r2SCANh run on GeK4P4S12 in C2/c finished: theoretical least direct gap = 3.30 eV
revPBE+D3 run on SbSeI in Pnma finished: formation energy = -0.33 eV/atom; vs experiment: formation enthalpy = -22.3 kcal/mol (vapour pressure measurement)
HISS run on geikielite (MgO3Ti) in R-3, on the r2SCAN structure finished: theoretical least direct gap = 6.14 eV; vs experiment: band gap = 3.7 eV (geikielite)
RPBE run on Al3CeNi2 in P6/mmm finished: net magnetic moment = 0.00 μB/atom
AM05 run on Sr2Co2O5 in Ima2 finished: volume = 12.7 Å³/atom; vs experiment: volume = 13.36 Å³/atom (diffraction)
DFT (LDA) run on NTi finished: formation energy = -2.15 eV/atom; vs experiment: formation enthalpy = -336 kJ/mol (NaCl type, 298 K)
rVV10 run on alpha-Bi2O3 in P21/c finished: longitudinal speed of sound = 3.44 km/s, transverse speed of sound = 1.85 km/s, Debye temperature = 236 K; vs experiment: Debye temperature = 316 K (α)
hybrid DFT (HSE06) run on rutile O2Sn (remark: without LO-TO splitting) finished: highest zone-center phonon frequency = 776 cm-1; vs experiment: highest zone-centre phonon = 777 cm⁻¹ (rutile, single crystal, B2g mode)
optB88-vdW run on rock-salt VN in Fm-3m finished: isotropic shear modulus = 158 GPa, isotropic Young's modulus = 407 GPa, isotropic Poisson's ratio = 0.289, elastic constant C11 = 620 GPa, elastic constant C12 = 171 GPa, elastic constant C13 = 171 GPa; vs experiment: shear modulus = 159 GPa (isotropic average), Young's modulus = 357 GPa (NaCl type); VN (Fm-3m): Poisson's ratio = 0.256 (film, VRH average of measured elastic constants); VN (cubic, Fm-3m): C11 = 530 GPa (epitaxial single-crystal film on MgO(001), 1.2 um thick, SAW velocity directional variation), C12 = 121 GPa (epitaxial single-crystal film on MgO(001), 1.2 um thick, SAW velocity directional variation)
vdW-DF-cx run on GdRh2 in Fd-3m finished: volume = 17.4 Å³/atom
r2SCAN+D3 run on LiN3 in C2/m finished: isotropic shear modulus = 19.8 GPa, isotropic Young's modulus = 51.3 GPa, isotropic Poisson's ratio = 0.295, elastic constant C11 = 78.8 GPa, elastic constant C12 = 21.8 GPa, elastic constant C13 = 17.3 GPa
evGW0 run on SrZrO3 in Pnma, on the r2SCAN structure finished: theoretical band gap = 6.17 eV
hybrid DFT (HSE06) run on Al5Co2 in P63/mmc finished: volume = 13.4 Å³/atom; vs experiment: volume = 13.67 Å³/atom (diffraction)
HSE06, corrected for spin-orbit coupling run on MgAgAs-type ErPdSb (remark: 4f levels left out) finished: theoretical least direct gap = 1.21 eV
hybrid DFT (HSE06) run on B4C in Cm, on the r2SCAN structure finished: theoretical band gap = 3.80 eV; vs experiment: B4C (icosahedral, R-3m): band gap = 2.0 eV
RPBE run on C49 Si2Zr finished: elastic constant C33 = 266 GPa, elastic constant C44 = 100 GPa, elastic constant C66 = 103 GPa
HSE06, corrected for spin-orbit coupling run on sodalite-type Al6Ca4O16W in I-43m finished: theoretical band gap = 5.54 eV
rVV10 run on AuGa2 in Fm-3m finished: bulk modulus = 59 GPa
PBE+U run on Cr2HgS4 in Fd-3m (remark: the highest of several) finished: LO phonon at Γ = 357 cm⁻¹
DFT (PBE) run on beta-GaNi finished: volume = 12.4 Å³/atom; vs experiment: volume = 12.09 Å³/atom (diffraction)
r2SCAN+D3 run on scheelite-type CaMoO4 in I41/a finished: isotropic shear modulus = 42.3 GPa, isotropic Young's modulus = 109 GPa, isotropic Poisson's ratio = 0.293, elastic constant C11 = 158 GPa, elastic constant C12 = 69.6 GPa, elastic constant C13 = 51.5 GPa; vs experiment: shear modulus = 39.9 GPa (powellite, single crystal, 298 K, isotropic average), Young's modulus = 103 GPa, Poisson's ratio = 0.29, C11 = 144 GPa (single crystal, 293 K), C12 = 66.4 GPa (single crystal), C13 = 44.6 GPa (single crystal)
r2SCAN+D3 run on scheelite-type BaMoO4 in I41/a finished: elastic constant C33 = 88.2 GPa, elastic constant C44 = 29.6 GPa, elastic constant C66 = 36.2 GPa
B3LYP run on zircon-type O4SiZr finished: static dielectric constant = 12.5; vs experiment: static permittivity = 12 (tetragonal)
DFT (PBEsol) run on FeTi in Pm-3m finished: lattice constant a = 2.916 Å; vs experiment: a = 2.976 Å (bcc)
AFQMC, under hydrostatic pressure run on InSb, on the r2SCAN+rVV10 structure (remark: in a supercell of 8 atoms, carried to the infinite crystal by the RPA) finished: bulk modulus = 55 GPa; vs experiment: bulk modulus = 46.9 GPa
vdW-DF-cx run on D022 VAl3 in I4/mmm finished: volume = 14.5 Å³/atom
r2SCAN0 run on PrB6 in Pm-3m finished: lattice constant a = 4.129 Å; vs experiment: a = 4.132 Å (300 K, X-ray diffraction)
SCAN run on BiITe in P3m1 finished: formation energy = -0.30 eV/atom; vs experiment: formation enthalpy = -82.58 kJ/mol (298 K, EMF data of Aliev and Babanly 2008)
BLYP run on L21 AlNbNi2 finished: lattice constant a = 6.066 Å; vs experiment: a = 5.976 Å (experimental value quoted from da Rocha et al.)
revPBE+D3 run on C15 TaV2 finished: bulk modulus = 218 GPa; vs experiment: bulk modulus = 200 GPa (C15, at low temperatures)
r2SCAN+U run on CeVO4 in I41/amd finished: bulk modulus = 114 GPa; vs experiment: bulk modulus = 118.9 GPa (zircon, high-pressure powder XRD)
revPBE+D3 run on AlBr3 in P21/c finished: volume = 31.9 Å³/atom; vs experiment: volume = 33.86 Å³/atom (diffraction)